Q: What does rSCAN give for a sheet of WMoTe4 (Pmma) (1 layer)?
A: The calculated band gap Eg is 1.19 eV.

Task: estimate the DFT-PBEsol result for Al3PSb2 (Imm2, No. 44).
Answer: calculated band gap Eg 0.76 eV

Task: estimate the DFT-PBE result for a 2D form of ordered CrI0.5Cl2.5.
Answer: calculated band gap Eg 1.49 eV

Q: What does rev-vdW-DF2 give for NbTaPdS6 (Cm, No. 8)?
A: The calculated band gap Eg is 0.00 eV.

Q: What does GW (G0W0 from PBE) give for ordered Al0.25Ga0.75P0.5As0.5 (R3m, No. 160)?
A: The calculated band gap Eg is 1.73 eV.

Task: estimate the DFT-PBE result for the (100) W3Ge2Si4 surface (C2/m, No. 12) (17.8 Å film).
Answer: calculated band gap Eg 0.00 eV

Q: What does LDA (VWN) give for the (0001) hcp metallic lead surface (P63/mmc, No. 194) (11.7 Å film)?
A: The calculated band gap Eg is 0.00 eV.
When bulk Pb (Fm-3m) is measured, the band gap is 0 eV (a metal, no gap).

Task: estimate the DFT-HSE06 result for CuAu-ordered GaAs0.5P0.5.
Answer: calculated band gap Eg 1.70 eV
Experiment gives GaAs0.5P0.5 (alloy, F-43m) a band gap of 2.0 eV (300 K).

Task: estimate the HSE06@PBE result for CdCaSi2O6 (C2/c, No. 15).
Answer: calculated band gap Eg 5.52 eV

Q: What does optB86b-vdW give for the (11-20) ordered Ge0.75Si0.25 surface (P3m1, No. 156) (12.0 Å film, hydrogen-capped)?
A: The calculated band gap Eg is 0.85 eV.

Task: estimate the DFT-HSE06 result for the (110) surface of Si2N2O (Cmc21) (9.4 Å film).
Answer: calculated band gap Eg 5.14 eV

Task: estimate the DFT (LDA) result for the (11-20) SnCdPt2 surface (P-6m2, No. 187) (8.3 Å film).
Answer: calculated band gap Eg 0.00 eV